Calculated properties

In the lab, N2 (Pa-3) shows an optical gap of 8.5 eV (film, 6 K, VUV absorption). B1WC gives gamma-N a calculated band gap of 8.76 eV.

r2SCAN meta-GGA predicts that orthorhombic CsRbLi2Zn2O4 [C222] (+2% strain applied along the [001] axis) has a lowest optical phonon at the zone centre (negative if imaginary) of 46.00 cm⁻¹, a mean electronic relative permittivity of 3.422 and a long-wavelength refractive index (mean over directions) of 1.850.

r2SCAN meta-GGA gives tetragonal RuCoNiAl3 [P4mm] (ε_biax = -2% in the (001) plane) (remark: doubtful) a Drude plasma energy (along c) of 3.479 eV.

DFT (PBEsol) gives Hg2SeS [C2/m] a formation energy of -0.12 eV/atom.